DFT results

- 2H-MoTe2 [P63/mmc]: vdW-DF3-opt2 ΔHf -0.26 eV per atom [observed: MoTe2 (P21/m): formation enthalpy -84 kJ/mol (powder, 298.15 K, quoted from O'Hare and Hope)]
- Cs₂IrReO₈ [I4̄2m, #121]: r2SCAN meta-GGA ΔHf -1.46 eV per atom
- Ag₂SiAs₂ [I4̄2d, #122]: r2SCAN meta-GGA ΔHf -0.01 eV per atom
- Ga₃Al₄Si₃As₆ [R3m, #160]: r2SCAN meta-GGA ΔHf -0.38 eV per atom
- SrAg2GeSe4 [I222]: r²SCAN+rVV10 ΔHf -0.79 eV per atom
- YAuS2 [R-3m]: r2SCAN meta-GGA ΔHf -1.50 eV per atom
- CsSbO₂ [P4̄, #81]: r2SCAN meta-GGA ΔHf -1.60 eV per atom
- Li₂Be₂SiTe₅ [P1, #1]: r2SCAN meta-GGA ΔHf -0.54 eV per atom
- ordered Sc₀.₅Al₀.₅N [R3m, #160]: r²SCAN+rVV10 ΔHf -1.65 eV per atom
- Li₃Ni₂Cu₃ [P6̄2m, #189]: r2SCAN meta-GGA ΔHf 0.01 eV per atom
- LaOS [C2/m, #12]: r²SCAN+rVV10 ΔHf -2.91 eV per atom
- ZnGaSiAs3 [Cm]: r²SCAN+rVV10 ΔHf -0.31 eV per atom